orthorhombic NaZn2BeGaSe5 (P212121) | r2SCAN | average volume per atom: 22 Å³ per atom
cubic Ni2GaAl (Fm-3m), (110) facet, slab: large | r2SCAN | r2SCAN-calculated hydrogen adsorption energy ΔE_H: -0.43 eV
orthorhombic TeSe2 (Pbca) | r2SCAN+rVV10 | ρ: 5.08 g cm⁻³ | E_hull (compound itself excluded from the hull): 108 meV per atom | cohesive energy per atom: 2.54 eV/atom
tetragonal BaTh3RuS3 (P4/mmm) | r2SCAN+rVV10 | ρ: 8.38 g cm⁻³ | cohesive energy per atom: 6.29 eV/atom | density of states at the Fermi energy: 0.58 per eV per atom
cubic Ho5Tm3Ir2Al2 (F-43m) | r2SCAN | formation energy per atom: -0.6 eV/atom
orthorhombic LaYO3, (100) facet | r2SCAN+rVV10 | specific surface energy: 1.3 J/m2
cubic CoNiBeSi (F-43m), interstitial H atom | BEEF-vdW (remark: in a cell of 16 atoms) | binding energy Eb of one inserted H atom: -1.33 eV | ΔV on adding one H atom: 2.9 Å3
Mn7Si2B6 (Pmmn) | r2SCAN | theoretical band gap: 0.0 eV
monoclinic KSn2I4Br (P21/c) | r2SCAN | average volume per atom: 40 Å³ per atom
orthorhombic W2GaGeSi2 (Aem2) | r2SCAN | compression modulus: 206 GPa
hexagonal Be3NbN3 (P-6m2) | r2SCAN | magnetic moment: 0.0 μB/atom
tetragonal TiFe5Si2 (P4/mmm) | r2SCAN | formation energy per atom: -0.3 eV/atom
2H-TaS2 | r2SCAN+rVV10 | formation energy per atom: -1.2 eV/atom [experiment: formation enthalpy -354 kJ/mol (powder, Kubaschewski's thermochemical tables)]
cubic YZr3N4 (Pm-3m) | r2SCAN | compression modulus: 238 GPa
Co4Ni3Sn7 (P6/mmm) | r2SCAN | shear modulus of elasticity: 67 GPa | elastic modulus (E): 172 GPa
monoclinic HfSiPO2N3 (P21/c) | r2SCAN | ρ: 6.02 g cm⁻³ | E_hull (compound itself excluded from the hull): 89 meV per atom | cohesive energy per atom: 6.16 eV/atom